SOGGA gives Au5Ag4Sb (P3m1) (at 4 GPa) a cell volume per atom of 19 A^3/atom.
PBEsol predicts that In2Ga5P5Sb2 (R3m) has a cell volume per atom of 24 A^3/atom.
PET-OMat-S (machine-learned potential) predicts that YPd2 (Fd-3m) has a cell volume per atom of 19 A^3/atom.
r²SCAN+rVV10 gives C10H8I2N2Pd (C2/c) a cell volume per atom of 13 A^3/atom. In the lab, C10H8I2N2Pd (C2/c) shows a volume of 13.17 Å³/atom (293 K, diffraction).
vdW-DF-cx predicts that hexagonal MoTe2 has a cell volume per atom of 25 A^3/atom. Experiment gives MoTe2 (P63/mmc) a volume of 24.96 Å³/atom (diffraction).
HSE06 gives TiSn3S7Se (R3m) (-1% uniaxial strain along [0001]) a cell volume per atom of 23 A^3/atom.
PBEsol gives SnBeS2 (R-3m) (at 1.5 GPa) a cell volume per atom of 17 A^3/atom.
r2SCAN predicts that Sr2Bi2O2Se3 (C2/m) (biaxially strained by -1.5% in the (001) plane) has a cell volume per atom of 24 A^3/atom. Experiment gives unstrained Sr2Bi2O2Se3 (P21/c) a volume of 24.33 Å³/atom (295 K, diffraction).
EAM (force field) gives D019 Ti3Al (biaxially strained by +2.4% in the (10-10) plane) a cell volume per atom of 18 A^3/atom. In experiments on unstrained Ti3Al (P63/mmc), the volume is 16.72 Å³/atom (300 K, diffraction).
r2SCAN predicts that Ag12Sn2BiSb (I4/mmm) has a cell volume per atom of 19 A^3/atom.
PET-OMAD-S (machine-learned potential) gives PtAlO4 (Cmmm) a cell volume per atom of 10 A^3/atom.
SOGGA gives SrGeCl6 (R-3m) (remark: doubtful: it relaxed to a cell whose proportions differ from the given one's by over 8%) a cell volume per atom of 30 A^3/atom.
LDA predicts that MgPt2Ga (Fm-3m) has a cell volume per atom of 15 A^3/atom.
r2SCAN predicts that Nb2MoAl12 (Cm) ([010] axis strained uniaxially by +0.5%) has a cell volume per atom of 17 A^3/atom.
r2SCAN predicts that Y6PbGe3Si4 (P1) (biaxially strained by -3% in the (001) plane) has a cell volume per atom of 21 A^3/atom.
BEEF-vdW gives Fe5Al3 (Cmmm) (remark: doubtful) a cell volume per atom of 12 A^3/atom.
PBEsol gives BaMoSe3 (P63/mmc) (at p = 1 GPa) a cell volume per atom of 24 A^3/atom.
PET-OMAD-S+D3(BJ) (machine-learned potential) gives WSSe (P-6m2) (ordered P-6m2 structure with 0% unlike-atom pairs) a cell volume per atom of 18 A^3/atom.
PBEsol gives InSiO3 (P-31m) ([1-100] axis strained uniaxially by -1%) a cell volume per atom of 14 A^3/atom.
r2SCAN predicts that B4NP2As (P3m1) (at p = 10 GPa) has a cell volume per atom of 10 A^3/atom.
r2SCAN predicts that TaGe2 (I4/mmm) has a cell volume per atom of 16 A^3/atom. When TaGe2 (P6222) is measured, the volume is 15.79 Å³/atom (diffraction).
rev-vdW-DF2 predicts that CuSn2Zn3O6 (P4mm) has a cell volume per atom of 15 A^3/atom.
MACE-MPA-0 (machine-learned potential) gives Ir5CoAl4 (P4/mmm) (biaxially strained by +0.5% in the (001) plane) a cell volume per atom of 14 A^3/atom.
PBEsol gives Ca3Y (Cmmm) (at p = 6 GPa) a cell volume per atom of 30 A^3/atom.
PBEsol gives Ta4MoRuC2N4 (Cm) (+0.5% biaxial strain in the (001) plane) a cell volume per atom of 11 A^3/atom.
r2SCAN predicts that Sc3Ni2Hg (P4/mmm) has a cell volume per atom of 17 A^3/atom.
PBEsol predicts that Be2SnSiP4 (I-4) has a cell volume per atom of 18 A^3/atom.
PBEsol predicts that Pb2Ge3HgTe6 (C2/m) has a cell volume per atom of 28 A^3/atom.
PBEsol gives SnCd4S3Se2 (R3m) a cell volume per atom of 27 A^3/atom.
r2SCAN predicts that LaMnPdSb2 (P4/nmm) has a cell volume per atom of 24 A^3/atom.
PBEsol gives In2BiSe (Imma) a cell volume per atom of 27 A^3/atom.
rev-vdW-DF2 predicts that P2SeS2O2 (C2/c) has a cell volume per atom of 20 A^3/atom.